Simulation summary

Task: estimate the DFT-HSE06 result for ScYO3 in Pmn21.
Answer: ΔE_f -3.56 eV atom⁻¹

Q: What does MACE-MPA-0 (machine-learned potential) give for In5Ni in I4/mcm?
A: The cell volume per atom is 22.9 Å3/atom.

Task: estimate the SCC-DFTB+LJ (tight binding) result for C18H10S4 in P-1 (under an applied pressure of 4 GPa) (remark: doubtful).
Answer: hole conductivity effective mass (directional harmonic mean) 1.884 m0

Q: What does PET-OMAD-S+D3(BJ) (machine-learned potential) give for WGaBiO6 in P312?
A: The Hill shear modulus is 61.23 GPa, the VRH Young's modulus is 160.4 GPa, the elastic stiffness coefficient c11 is 264.3 GPa, the elastic stiffness coefficient c12 is 123.6 GPa, the elastic stiffness coefficient c13 is 97.17 GPa and the elastic stiffness coefficient c33 is 158.2 GPa.

Q: What does MACE-MPA-0+D3(BJ) (machine-learned potential) give for NbYBa2O6 in Fm-3m (+0.5% [111] uniaxial strain)?
A: The cell volume per atom is 15.4 Å3/atom.
When unstrained NbYBa2O6 (Fm-3m) is measured, the volume is 14.99 Å³/atom (diffraction).

Q: What does M06-SX give for HfLa3N2 in I4/mmm?
A: The calculated VBM–CBM gap is 0.00 eV.

Q: What does SevenNet-l3i5 (machine-learned potential) give for CdLi2SiS2Se2 in Pc?
A: The ΔE_f is -0.91 eV atom⁻¹.

Q: What does DFT-r2SCAN give for AlGa4Fe in I4/mcm?
A: The DOS near E_F (about ±0.4 eV) is 0.398 states/eV per atom, the spin polarization near E_F is -32.35 % and the maximum local spin moment is 1.593 Bohr magnetons.

Task: estimate the DFT-PBEsol result for Nb3TaGa4O16 in C2 (-2.4% [001] uniaxial strain) (remark: doubtful).
Answer: conduction-band effective mass 1.20 m0

Q: What does DFT-PBEsol give for Mo2PbSrO8 in I-4 (lattice fixed to that of CaPbMo2O8)?
A: The hole conductivity effective mass (directional harmonic mean) is 1.664 m0.

Q: What does mBEEF give for ZrZnF6 in R-3?
A: The cell volume per atom is 16.3 Å3/atom.

Task: estimate the DFT (LDA) result for anti-CdCl2-type Cs2O in R-3m (-1.5% biaxial strain in the (0001) plane).
Answer: cell volume per atom 30.1 Å3/atom
Measurements on unstrained Cs2O (R-3m) find a volume of 33.10 Å³/atom (diffraction).

Task: estimate the SevenNet-0 (machine-learned potential) result for AgPt2Ni3 in Cm.
Answer: cell volume per atom 13.7 Å3/atom

Task: estimate the DFT-HSE06 result for AuYOTe in Cmme.
Answer: calculated smallest valence-to-conduction band gap at the same k-point 1.287 eV

Q: What does PET-MAD-S 1.6 (machine-learned potential) give for Ba5AuZn4 in P4/mmm?
A: The ΔE_f is -0.32 eV atom⁻¹.

Q: What does DFT-r2SCAN give for AgScCa2S4 in P2/m?
A: The calculated VBM–CBM gap is 0.83 eV.

Q: What does DFT (LDA) give for ludlockite Fe4PbAs10O22 ((001) plane strained biaxially by +1%, remaining dimensions unchanged) (remark: not the ground state)?
A: The calculated VBM–CBM gap is 0.21 eV.

Task: estimate the r2SCAN+D3(BJ) result for H6SeSBr2 in R3m ((0001) plane strained biaxially by +1%, remaining dimensions unchanged) (remark: doubtful: it relaxed to a cell whose proportions differ from the given one's by over 8%).
Answer: hole conductivity effective mass (directional harmonic mean) 0.869 m0, E_strained − E_unstrained 0.368 meV atom⁻¹ and mean in-plane stress σ_∥ (positive = tensile) 0.537 GPa

Task: estimate the PET-OMat-S (machine-learned potential) result for Hf2B3C in Imm2 (-2% [010] uniaxial strain).
Answer: cell volume per atom 9.5 Å3/atom

Q: What does PBEsol+DMFT give for MnIn3Mg2S8 in R-3m (under an applied pressure of 1 GPa)?
A: The largest screened d-shell local moment in the paramagnetic phase is 3.985 Bohr magnetons and the largest instantaneous d-electron local moment is 4.107 Bohr magnetons.

Task: estimate the DFT-HSE06 result for CdSc2O4 in Fd-3m (at 4 GPa).
Answer: calculated smallest valence-to-conduction band gap at the same k-point 4.579 eV

Q: What does EAM (force field) give for CoPd3Ni4 in I4/mmm?
A: The Hill shear modulus is 52.05 GPa, the VRH Young's modulus is 140.4 GPa, the elastic stiffness coefficient c11 is 192.2 GPa, the elastic stiffness coefficient c12 is 133.4 GPa, the elastic stiffness coefficient c13 is 136.7 GPa and the elastic stiffness coefficient c33 is 190.5 GPa.

Task: estimate the HSE06+D3 result for BiS2 in C2/m (lattice fixed to that of SbS2).
Answer: mean nearest-neighbour (NN) spacing 2.393 angstrom and Bi-site bond length averaged over the 5 nearest neighbours 2.739 angstrom

Q: What does DFT-HSE06 give for LiH3N3C3S3Cl in R3m (remark: doubtful)?
A: The conduction-band effective mass is 1.68 m0.